{"formula": "Hf2VIn", "sg": "P4/mmm, no. 123", "xc": "MACE-MPA-0 (machine-learned potential)", "cell volume per atom [A^3/atom]": 20}
{"formula": "CsZn4P3", "sg": "R-3m, no. 166", "xc": "PBEsol", "cell volume per atom [A^3/atom]": 21, "experiment": "CsZn4P3 (P4/mmm): volume 21.56 Å³/atom (200 K, diffraction)"}
{"formula": "Cu4Zr2Te5S", "sg": "Cm", "xc": "PBEsol", "cell volume per atom [A^3/atom]": 23}
{"formula": "Pd2Si", "sg": "Fm-3m, no. 225", "xc": "optB86b-vdW", "cell volume per atom [A^3/atom]": 15, "experiment": "Pd2Si (P-62m): volume 13.94 Å³/atom (diffraction)"}
{"formula": "Ti2Pt2S6TeSe", "sg": "P1, no. 1", "xc": "rVV10", "cell volume per atom [A^3/atom]": 21}
{"formula": "Cs2Lu2Bi2S", "sg": "I4/mmm, no. 139", "xc": "r2SCAN", "cell volume per atom [A^3/atom]": 38}
{"formula": "SrN6", "sg": "P2_1/m, no. 11", "xc": "PET-OMat-S (machine-learned potential)", "cell volume per atom [A^3/atom]": 15}
{"formula": "ZrCu6Al", "sg": "P4/mmm", "xc": "PBEsol", "cell volume per atom [A^3/atom]": 13}
{"formula": "Sc2NiIn8", "sg": "P4/mmm, no. 123", "xc": "HSE06", "cell volume per atom [A^3/atom]": 22}
{"formula": "BaSrIn4O8", "sg": "Pm, no. 6", "xc": "PBEsol", "cell volume per atom [A^3/atom]": 15}
{"formula": "Au2In3Sb2", "sg": "Fmm2, no. 42", "xc": "PET-OMat-S (machine-learned potential)", "cell volume per atom [A^3/atom]": 24}
{"formula": "In6PAs5", "sg": "C222, no. 21", "case": "+1% biaxial strain in the (100) plane", "xc": "SOGGA11", "cell volume per atom [A^3/atom]": 29}
{"formula": "Pb3CdSe4", "sg": "P4/mmm", "case": "P4/mmm order", "xc": "r2SCAN", "cell volume per atom [A^3/atom]": 28}
{"formula": "LiSeAsO", "sg": "Cm, no. 8", "xc": "optPBE-vdW", "cell volume per atom [A^3/atom]": 20}
{"formula": "D019 Ni3In", "case": "at 16 GPa", "xc": "SevenNet-0 (machine-learned potential)", "cell volume per atom [A^3/atom]": 12}
{"formula": "scheelite-type YVO4", "xc": "PET-OMat-S (machine-learned potential)", "cell volume per atom [A^3/atom]": 12, "experiment": "YVO4 (I41/amd): volume 13.28 Å³/atom (diffraction)"}
{"formula": "Ag2POF5", "sg": "Imm2, no. 44", "xc": "HSE06", "cell volume per atom [A^3/atom]": 17}
{"formula": "tetragonal CHN", "case": "at 2 GPa", "xc": "r²SCAN+rVV10", "cell volume per atom [A^3/atom]": 11}
{"formula": "C4I2F6Te", "sg": "C2/c, no. 15", "xc": "HSE06+D3(BJ)", "cell volume per atom [A^3/atom]": 21}
{"formula": "NbNiSi", "sg": "P4/nmm, no. 129", "xc": "r2SCAN", "cell volume per atom [A^3/atom]": 13}
{"formula": "Sc2InGaO6", "sg": "R3, no. 146", "case": "-0.75% uniaxial strain along [11-20]", "xc": "PBEsol", "cell volume per atom [A^3/atom]": 11}
{"formula": "HfTe", "sg": "P4/nmm, no. 129", "xc": "r²SCAN+D3(BJ)", "cell volume per atom [A^3/atom]": 25}
{"formula": "Hf4CoGa3", "sg": "Pmm2, no. 25", "xc": "PBEsol", "cell volume per atom [A^3/atom]": 17}
{"formula": "YNi2", "sg": "Fd-3m, no. 227", "xc": "vdW-DF2", "cell volume per atom [A^3/atom]": 16, "experiment": "volume 15.36 Å³/atom (diffraction)"}